Simulation summary

Formula & Space group & System & Theory & Remark & Result & observed \\
\hline
CdSiCTe & R3m, #160 & (11$\bar{2}$0) surface, film thickness 5.8 Å & DFT-r2SCAN & - & E$_{vac}$ − E$_{CBM}$ 4.44 eV & - \\
hafnium oxide & Pbca, #61 & - & HSE06@PBE & - & theoretical lowest direct bandgap 5.875 eV & HfO2 (phase not stated): smallest direct gap 5.9 eV \\
L11 NiCu & - & (11$\bar{2}$0) surface, film thickness 3.8 Å & DFT-PBE & doubtful & DOS within ~0.2 eV of E$_{F}$ 1.021 states/eV per atom & - \\
HfWTi$_{2}$O$_{8}$ & Cmm2, #35 & - & DFT-PBE & - & DOS within ~0.4 eV of E$_{F}$ 0.379 states/eV per atom; spin polarization near the Fermi level 46.11 %; largest atomic spin magnetic moment 0.408 μ_B & - \\
In$_{4}$Al$_{2}$N$_{4}$AsP & Cm, #8 & - & DFT-r2SCAN & - & volume per atom 17.2 Å^3/atom & - \\
InGaAsSb & R3m, #160 & - & DFT-r2SCAN & - & density of states at the Fermi level 0.068 states/eV per atom & - \\
NiAs-type CrSb & P63/mmc & - & SevenNet-l3i5 (machine-learned potential) & - & ΔE$_{f}$ 0.05 eV/atom & formation enthalpy -5.999 kJ/mol (powder, 298 K, high-temperature direct synthesis calorimetry) \\
aluminum oxychloride & Pmmn, #59 & - & PET-OMAD-S+D3(BJ) (machine-learned potential) & - & volume per atom 14.4 Å^3/atom & volume 16.71 Å³/atom (diffraction) \\